Simulation summary

Formula, Symmetry, Functional, Remark, E_form [eV per atom], observed
BiSF, #62, r2SCAN+D3(BJ), -, -1.46, -
RuNi2AlC, P4/mmm, RPA@PBEsol, doubtful: it includes the strain energy of another functional's geometry, -0.15, -
MgTiO3, P4mm, GGA-PBEsol, -, -2.83, MgTiO3 (R-3): formation enthalpy -3.2672 eV/atom
YScFe2CGe2, Cm, PET-OMat-S (machine-learned potential), -, -0.59, -
Cu3AsSe4, P-43m, r²SCAN, -, -0.19, "Cu3AsSe4 (I-42m): formation enthalpy -0.19 eV per atom (at 298 K, by electromotive force measurements)"
In4N2AsSb, #115, HSE, doubtful: it includes the strain energy of another functional's geometry, 0.16, -
Pt4SeS5Te2, #1, DFT-LDA, doubtful: it includes the strain energy of another functional's geometry, -0.41, -
Fe2LaO, Imma, SOGGA11, doubtful: it includes the strain energy of another functional's geometry, -0.57, -
SrAu2In2, P4/nmm, MACE-MPA-0 (machine-learned potential), -, -0.53, -
In2Si5, #166, PET-OMAD-S (machine-learned potential), -, 0.33, -
Au3Cu2, #164, GGA-PBEsol, -, 0.06, -
cubic double perovskite lead scandium tantalate, -, SevenNet-0 (machine-learned potential), -, -2.39, -
Ti2RuCoSb2, #160, DFT-LDA, doubtful: it includes the strain energy of another functional's geometry, -0.57, -
Ag8Cu, #164, SevenNet-l3i5 (machine-learned potential), -, 0.03, -
B2 MoW, -, RPA@PBEsol, doubtful: it includes the strain energy of another functional's geometry, 0.00, -
Co4PtRh3, R3m, MACE-MPA-0 (machine-learned potential), -, 0.06, -
Ru3NiGa4, R-3m, r²SCAN, -, -0.39, -
Au4Ag4Ge, I4/mmm, OFR2, doubtful: it includes the strain energy of another functional's geometry, 0.01, -
Mn3CoPtNi7, #25, HSE, doubtful: it includes the strain energy of another functional's geometry, -0.29, -
Fe2Pt4SeS3, #8, rMS-RPBEl, doubtful: it includes the strain energy of another functional's geometry, 0.01, -
Ta3W2Mo3, #44, PET-MAD-S 1.6 (machine-learned potential), -, -0.07, -
ZnMg5Se4Te2, #156, GGA-PBEsol, -, -0.96, -
Co5Cu4, I4/mmm, r²SCAN, -, 0.10, -
Ba4MgZn3Ge4, #44, r²SCAN, doubtful: it includes the strain energy of another functional's geometry, -0.57, -
Ti3Si, #225, revTPSS, -, -0.40, -
BePb4SSe4, I4/m, GGA-PBEsol, -, -0.43, -
PtPd2NiGe4, #6, r²SCAN, -, -0.40, -
BiSb7O12, #1, r2SCAN+D3(BJ), doubtful: it relaxed to a cell whose proportions differ from the given one's by over 8%, -1.43, -
Zr6CrAs2, #189, HSE, doubtful: it includes the strain energy of another functional's geometry, -0.55, -
Mg2KAlTe4, I-42m, SevenNet-0 (machine-learned potential), doubtful: it relaxed to a cell whose proportions differ from the given one's by over 8%, -0.80, -
Nb2Ni3, #139, r²SCAN, -, -0.12, -
AsS2, #4, rev-vdW-DF2, -, -0.20, -